| crystal | space group | system | expt. | functional | remark | result |
|---|---|---|---|---|---|---|
| Ag4Cu | C2/c | (001) surface, 9.2 Å film | - | DFT (r2SCAN) | - | mean nearest-neighbour distance 2.718 Å; separation of the film's two opposite outermost atomic planes 7.035 Å; minimum interatomic distance 2.586 Å |
| CaGa3Al | I4mm | - | - | DFT (r2SCAN) | - | density of states within about 0.4 eV of the Fermi energy 0.203 states/eV per atom |
| La3Zn2Ga | P4/mmm | Li substituting for Zn, 1 in 8 | - | DFT (PBEsol) | doubtful | energy of substitution 0.63 eV |
| Ag2ZnAlTe4 | C2, no. 5 | - | - | DFT (PBEsol) | - | volume 29.4 A^3/atom |
| In3Ga9Al12Ge2As22 | P1 | close pair | - | r²SCAN+D3(BJ)-ATM | - | calculated gap between the highest occupied and lowest unoccupied levels 0.537 eV |
| Nb6Mo5Rh | Immm | - | - | DFT (PBEsol) | - | Debye temperature from elastic constants 414.9 K |
| Pd2Au5Ag | Pbam, no. 55 | neutral Pd vacancy, 32-site supercell | - | BEEF-vdW | - | density of states within about 0.4 eV of the Fermi energy 0.316 states/eV per atom |
| NbMo3C2N2 | P-6m2, no. 187 | neutral Nb-on-Mo antisite (next to 3 C and 3 N), 32-site supercell | - | DFT-LDA | - | density of states within about 0.4 eV of the Fermi energy 0.275 states/eV per atom |
| IrNi5 | Amm2, no. 38 | (010) surface, 3.8 Å slab | - | DFT (PBEsol) | - | E_vac − EF 4.66 eV |
| fluorite-type yttrium(II) hydride | - | - | bulk modulus = 85.34 GPa (polycrystal, resonant ultrasound spectroscopy) | MACE-MPA-0 (machine-learned potential) | - | bulk modulus 94 GPa |
| Ti5Se4 | I4/m, no. 87 | (101) surface, 6.5 Å slab | - | DFT (r2SCAN) | - | calculated bandgap energy 0.00 eV |
| BaIr2Sn2 | Cmme, no. 67 | Al at the Sn position (4-fold site), substituted fraction x = 1/12 | - | vdW-DF-cx | - | density of states within about 0.4 eV of the Fermi energy 0.575 states/eV per atom |
| PtCu3Zn4 | Pmma, no. 51 | Al at the Zn position (site 2 of 2), substituted fraction x = 1/16 | - | DFT (r2SCAN) | - | density of states within about 0.4 eV of the Fermi energy 0.280 states/eV per atom |
| Ca7In3O2 | Cmmm | neutral In vacancy (next to 10 Ca and 2 In), 24-atom cell | - | DFT (r2SCAN) | doubtful: the average over energy may be far from the value at the Fermi level itself, and can even change the other way | density of states within about 0.4 eV of the Fermi energy 0.387 states/eV per atom |
| Hf4TaSe5Te5 | P3m1, no. 156 | neutral F interstitial, 45-site supercell | - | r²SCAN+D3(BJ) | - | max. displacement of host atoms 0.515 Å |
| W3CoB3 | Cmcm | neutral B vacancy (9-fold site), 42-atom cell | - | HISS | - | density of states within about 0.4 eV of the Fermi energy 0.310 states/eV per atom |
| Rh3Cu4 | I4/mmm, no. 139 | Ag at the Rh position (next to 8 Cu and 4 Rh), 16.7% Ag substitution | - | DFT (r2SCAN) | - | density of states within about 0.4 eV of the Fermi energy 0.736 states/eV per atom |
| dizirconium silicide | I4/mcm, no. 140 | Ni at the Si position, substituted fraction x = 1/8 | - | TM | - | density of states within about 0.4 eV of the Fermi energy 0.774 states/eV per atom |
| YbMgGe | Pnma, no. 62 | (100) surface, 3.6 Å slab | - | hybrid DFT (HSE06) | doubtful: this k-mesh is coarse for a metal | electron affinity (EA) 2.24 eV |
| Ta4Nb3 | R-3m, no. 166 | - | - | AM05 | - | density of states within about 0.4 eV of the Fermi energy 1.363 states/eV per atom |
| BaCa4Mg | P4/mmm | Pb substituting for Mg, 1 in 4 | - | r²SCAN-L | - | density of states within about 0.4 eV of the Fermi energy 1.118 states/eV per atom |
| Al3BN2P2 | P3m1, no. 156 | - | - | DFT (r2SCAN) | - | volume 13.1 A^3/atom |
| Sr3Rh7Cu2 | C2/m | neutral Rh vacancy (7-fold site), 36-atom cell | - | DFT (PBEsol) | - | density of states within about 0.4 eV of the Fermi energy 1.086 states/eV per atom |
| MgCoF5 | C2/c, no. 15 | Au at the Mg position, substituted fraction x = 1/8 | - | DFT (PBEsol) | not the ground state | energy of substitution 8.55 eV |
| CrRu5Al4 | P4/mmm, no. 123 | (110) surface, 6.3 Å slab | - | DFT (PBEsol) | - | E_surf 2.62 J m⁻² |
| ordered Ge2.5Si4.5C | Pmm2, no. 25 | As at the Ge position (next to 1 C), substituted fraction x = 1/20 | - | DFT (PBEsol) | - | energy of substitution 0.49 eV |
| YPd5Ga | P4/mmm, no. 123 | Al at the Ga position, substituted fraction x = 1/4 | - | DFT (r2SCAN) | - | energy of substitution -0.38 eV |
| Cr2Rh3Pt4 | C2/m, no. 12 | (001) surface, 7.6 Å slab | - | DFT-LDA | not the ground state | density of states within about 0.2 eV of the Fermi energy 1.748 states/eV per atom; spin polarization ratio near the Fermi energy 19.34 %; maximum atom-resolved spin moment 2.454 Bohr magnetons |
| Ni2AuIn4 | R-3m | (10-11) surface, 10.7 Å film | - | DFT-LDA | - | calculated bandgap energy 0.00 eV |
| Ti4Cu5Ag7 | P-43m | - | - | DFT (PBEsol) | - | density of states within about 0.4 eV of the Fermi energy 0.744 states/eV per atom |
| Cu6Pd2Sn3 | C2/m, no. 12 | - | - | DFT-LDA | doubtful: it includes the strain energy of another functional's geometry | E_f -0.07 eV atom⁻¹ |
| NbVMoSi | Ama2, no. 40 | - | - | DFT (PBEsol) | - | longitudinal wave speed cL in a polycrystal 7.031 km s⁻¹; transverse elastic wave velocity in the polycrystal 3.926 km s⁻¹; Debye temperature from elastic constants 535.3 K |